PBE+U run on Na₂CdCrF₇ in No. 46 finished: largest spin moment on one atom = 2.920 μB
PW91 run on KNaNiF₄ in No. 107, uniaxially strained by +2% along [110], zero transverse strain finished: largest spin moment on one atom = 1.691 μB
HSE06 run on MgFe₃Se₄ in No. 115, (110)-layered antiferromagnetic order finished: largest spin moment on one atom = 3.416 μB
PBEsol+U run on copper(II) chloride, isolated sheet (remark: doubtful: it relaxed to a cell whose proportions differ from the given one's by over 8%) finished: largest spin moment on one atom = 0.559 μB
HSE06 run on CrNiSe₂ in No. 164, at 2.5 GPa finished: largest spin moment on one atom = 3.204 μB
PBE run on M23C6-type Mo₂Cr₂₁C₆ finished: largest spin moment on one atom = 0.180 μB
PBEsol run on Cs6CoZnCl10 in I-42m finished: largest spin moment on one atom = 2.316 μB
PBE run on La₂FeAlO₆ in No. 148 finished: largest spin moment on one atom = 3.979 μB
PBE+U run on CsGe₃VO₉ in No. 188 finished: largest spin moment on one atom = 0.000 μB
PBE run on Ti₂Mn₂GaC₃ in No. 194 finished: largest spin moment on one atom = 1.790 μB
PBE run on Mn₈Pd₄B in No. 227 finished: largest spin moment on one atom = 3.810 μB
r2SCAN run on LiAg₂VO₄ in No. 31 finished: largest spin moment on one atom = 0.000 μB
PBE+U run on Na₂CaCrF₇ in No. 46 finished: largest spin moment on one atom = 2.910 μB
PBE run on Cr₄MnB₂As in No. 140 finished: largest spin moment on one atom = 1.770 μB
PBEsol+U run on LiCoF₄ in No. 14, uniaxially strained by -3% along [100] (remark: not the ground state) finished: largest spin moment on one atom = 3.302 μB [observed: unstrained LiCoF4 (P21/c): ordered moment 3.62 μB (for Co, 2 K, neutron powder diffraction)]
r2SCAN run on Y3PbVO8 in Cmcm finished: largest spin moment on one atom = 0.000 μB
PBEsol run on CaMnSb2 in I4/mmm, at 8 GPa finished: largest spin moment on one atom = 3.132 μB
r2SCAN run on V₂Bi₂Al₂O₉ in No. 55 finished: largest spin moment on one atom = 1.770 μB
PBE run on NiMn2SnO6 in R3 (remark: not the ground state) finished: largest spin moment on one atom = 4.117 μB
PBE run on MnNiF4 in Cmmm, on the lattice of FeNiF4 finished: largest spin moment on one atom = 4.402 μB
rev-vdW-DF2 run on NiP2GeSe6 in C2, on the lattice of NiP2SnSe6 finished: largest spin moment on one atom = 1.097 μB
r2SCAN run on WVSe₂Te₂ in No. 187 finished: largest spin moment on one atom = 1.222 μB
HSE06 run on Ba2MnMoO6 in Fm-3m, +1.5% biaxial strain in the (001) plane finished: largest spin moment on one atom = 4.443 μB [observed: unstrained Ba2MnMoO6 (cubic rock-salt-ordered double perovskite, Fm-3m): ordered moment 4.04 μB (powder, for Mn, neutron diffraction)]
PBE run on TiBiSc₂O₆ in No. 146 finished: largest spin moment on one atom = 0.189 μB
PBE+U run on Cr6OsO12 in R-3 finished: largest spin moment on one atom = 3.020 μB
r2SCAN run on HfTi₂VO₈ in No. 47, sheared by +3.6% between the [010] and [001] axes finished: largest spin moment on one atom = 0.869 μB
PBE+U run on Ba3V2MoO9 in P1 finished: largest spin moment on one atom = 1.830 μB
r2SCAN run on cobalt chloride, isolated sheet, uniaxially strained in-plane by +2%, normal to a shortest lattice vector finished: largest spin moment on one atom = 2.634 μB
r2SCAN run on terbium monotelluride in No. 139 (remark: not the ground state) finished: largest spin moment on one atom = 5.581 μB
PBE run on LuMn2Fe2Ge2 in P21212 finished: largest spin moment on one atom = 2.340 μB
SCAN run on TiYSc₂O₆ in No. 155 finished: largest spin moment on one atom = 0.833 μB
LDA run on Sc₂MnGeTe₅ in No. 156 finished: largest spin moment on one atom = 3.982 μB